DFT results

HSE predicts that K₂YIO₆ in Fm-3m, no. 225 has a calculated least direct gap of 4.28 eV, a calculated band gap with spin-orbit coupling of 4.25 eV and a calculated least direct gap with spin-orbit coupling of 4.29 eV.

r2SCAN+rVV10 predicts that CsCuIrBr₆ in C2, no. 5 has a calculated least direct gap of 0.31 eV and a calculated band gap with spin-orbit coupling of 0.20 eV.

HSE gives C₃₂H₂₈Ag₂F₂N₂O₄ in P-1, no. 2 a calculated least direct gap of 3.70 eV and a calculated band gap with spin-orbit coupling of 3.61 eV.

HSE gives NiSe₂O₅ in Pbcn, no. 60 a calculated least direct gap of 4.05 eV.

HSE gives SrGeOsO₆ in C2, no. 5 a calculated least direct gap of 1.85 eV.

r2SCAN+rVV10 predicts that RbYZnS₃ in Cmcm, no. 63 has a calculated least direct gap of 3.11 eV.

HSE gives NbO₂ in C2/m, no. 12 a calculated least direct gap of 0.66 eV, a calculated band gap with spin-orbit coupling of 0.34 eV and a calculated least direct gap with spin-orbit coupling of 0.66 eV. In the lab, NbO2 (I41/a) shows a band gap of 0.88 eV.

HSE gives Ba₂GeS₅ in Cm, no. 8 a calculated least direct gap of 2.60 eV and a calculated band gap with spin-orbit coupling of 2.50 eV.

r2SCAN+U+rVV10 predicts that Sr₃VBr₈ in C222, no. 21 has a calculated least direct gap of 3.22 eV.

HSE predicts that Li₂AcPuO₆ in R-3, no. 148 has a calculated least direct gap of 3.43 eV.

HSE predicts that Cs₃Sr₂Br₇ in I4/mmm, no. 139 has a calculated least direct gap of 5.58 eV and a calculated band gap with spin-orbit coupling of 5.36 eV.

HSE predicts that LiSc₂Cl₆ in R3, no. 146 has a calculated least direct gap of 1.78 eV.

r²SCAN gives Ag₂HgNpO₆ in P-1, no. 2 a calculated least direct gap of 0.38 eV and a calculated band gap with spin-orbit coupling of 0.24 eV.

r²SCAN gives K5H3S5O14 in C2/m a calculated least direct gap of 4.27 eV.

HSE predicts that K₃SrAm₂O₆ in C2/m, no. 12 has a calculated least direct gap of 0.40 eV.

HSE predicts that RbLa₂CuS₄ in Cmcm, no. 63 has a calculated least direct gap of 2.05 eV and a calculated band gap with spin-orbit coupling of 2.00 eV.

HSE gives C₉H₆BrClO in P2₁/c, no. 14 a calculated least direct gap of 3.74 eV and a calculated band gap with spin-orbit coupling of 3.70 eV.

HSE predicts that CsMnFeCl6 in P312 has a calculated least direct gap of 2.34 eV.

HSE gives LiCoGaF₆ in P4₂nm, no. 102 a calculated least direct gap of 5.29 eV.

r²SCAN predicts that AgBiPdF₆ in P4₂nm, no. 102 has a calculated least direct gap of 1.50 eV and a calculated band gap with spin-orbit coupling of 1.38 eV.

HSE predicts that Al₂O₃ in R3m, no. 160 has a calculated least direct gap of 6.04 eV and a calculated band gap with spin-orbit coupling of 6.04 eV. As measured, Al2O3 (α, R-3c) has a band gap of 8.7 eV (single crystal) and a band gap of 8.8 eV (300 K).

HSE gives Rb3Ge2Br5Cl2 in I4/mmm a calculated least direct gap of 1.34 eV and a calculated band gap with spin-orbit coupling of 1.27 eV.

HSE gives SrAtF in P4/nmm, no. 129 a calculated least direct gap of 4.21 eV, a calculated band gap with spin-orbit coupling of 3.26 eV and a calculated least direct gap with spin-orbit coupling of 3.26 eV.

HSE predicts that Li₃Ba₂NbN₄ in C2/c, no. 15 has a calculated least direct gap of 3.55 eV and a calculated band gap with spin-orbit coupling of 3.42 eV.

HSE predicts that PbCl2-type ThO₂ has a calculated least direct gap of 5.04 eV, a calculated band gap with spin-orbit coupling of 4.98 eV and a calculated least direct gap with spin-orbit coupling of 4.98 eV. In the lab, ThO2 (fluorite (cubic), Fm-3m) shows a band gap of 5.4 eV (single crystal, spectroscopic ellipsometry).

HSE gives C₁₃H₉Fe₂NO₆S in P-1, no. 2 a calculated least direct gap of 3.36 eV and a calculated band gap with spin-orbit coupling of 3.34 eV.

HSE gives NiGaS2 in I212121 a calculated least direct gap of 1.51 eV.

HSE predicts that Ba2ZnB2S6 in C2/m has a calculated least direct gap of 2.10 eV and a calculated band gap with spin-orbit coupling of 2.06 eV.

HSE gives MgGaAlTeSe₃ in P1, no. 1 a calculated least direct gap of 2.87 eV, a calculated band gap with spin-orbit coupling of 2.73 eV and a calculated least direct gap with spin-orbit coupling of 2.73 eV.

HSE predicts that CsMn₂SnBr₈ in P-3, no. 147 has a calculated least direct gap of 1.36 eV and a calculated band gap with spin-orbit coupling of 0.61 eV.

HSE gives Sr₃Ag₂Fe₂O₅S₂ in I4/mmm, no. 139 a calculated least direct gap of 2.52 eV.

HSE predicts that Cu₂TeSe₃ in Cc, no. 9 has a calculated least direct gap of 1.50 eV, a calculated band gap with spin-orbit coupling of 0.98 eV and a calculated least direct gap with spin-orbit coupling of 1.37 eV.